Simulation summary

When TlCu3Se2 (C2/m) is calculated with r2SCANh, the calculated bandgap is 0.82 eV.

When Ag2CdSiSeS3 (P1) is calculated with r2SCAN, the calculated bandgap is 1.54 eV.

When Ag2CdSnSeS3 (Cm) is calculated with an optimally tuned hybrid with spin-orbit coupling, the calculated bandgap is 1.37 eV.

When Fe6GaAl5 (C2/m) is calculated with r2SCAN, the calculated bandgap is 0.00 eV.

We ran HSE06 on Ca4MgAl2Si3O14 (P1) and found that its calculated bandgap is 6.04 eV.

When Ga14AlWO24 (P1) is calculated with HSE06, the calculated bandgap is 0.69 eV.

When AgAl3As2Te2 (P-4m2) is calculated with HSE06+D3, the calculated bandgap is 1.47 eV.

When Ca16Mg7MnBi16 (P1) is calculated with HSE06, the calculated bandgap is 0.73 eV.

We ran HSE06 on 4M-YSeF and found that its calculated bandgap is 3.03 eV.

We ran an optimally tuned hybrid with spin-orbit coupling on WMoO6 (Amm2) and found that its calculated bandgap is 3.01 eV.

We ran r2SCAN on ZnP2 (P41212) and found that its calculated bandgap is 1.64 eV. When it is measured, the band gap is 2.14 eV (300 K, indirect absorption edge).

When Ba3CeCr2O9 (P-3m1) is calculated with HSE06, the calculated bandgap is 2.30 eV.

When Sb2S (P21/m) is calculated with r2SCAN+rVV10, the calculated bandgap is 0.00 eV.

We ran HSE06 on OsTe2 (Pnnm) and found that its calculated bandgap is 1.12 eV.

We ran DD-RSH-CAM with spin-orbit coupling on Ba2Sb2O7 (Imma) and found that its calculated bandgap is 4.36 eV.

We ran HSE06 on AgCdInS3 (Cm) and found that its calculated bandgap is 1.26 eV.